- orthorhombic LiB3O5 [Amm2, orthorhombic]: r²SCANh cell volume per atom 10.0 Å^3/atom [measured: LiB3O5 (Pna21): volume = 9.11 Å³/atom (198 K, diffraction)]
- orthorhombic Mg(IO3)(IO4) [Pmn2_1, orthorhombic]: DFT-HSE06 calculated Eg^dir 3.73 eV
- orthorhombic LaAuZnGe [Cmcm, orthorhombic], non-spin-polarized: DFT-r2SCAN shear modulus of elasticity 30 GPa, Young's modulus E 81 GPa
- triclinic K2MgMo2O8·2H2O [P-1, triclinic]: DFT-r2SCAN cell volume per atom 13.1 Å^3/atom